Tl2SeCl6 [Fm-3m] / r2SCAN+rVV10 / mass per unit volume 4.97 g/cm^3 / E_compound − E_competing phases -31 meV per atom / energy of cohesion 2.58 eV per atom
tungsten trioxide (WO3) [R3c, No. 161] / r2SCAN meta-GGA / cell volume per atom 13.5 Å³/atom [observed: WO3 (P21/c): volume = 13.24 Å³/atom (diffraction)]
MgSiO2(OH)2 [P2_1/c, No. 14] / r2SCAN+rVV10 / magnetization M 0.00 μ_B/atom
manganese cobaltite (Co2MnO4) [Imma, No. 74] / r2SCAN+U+rVV10 / mass per unit volume 5.62 g/cm^3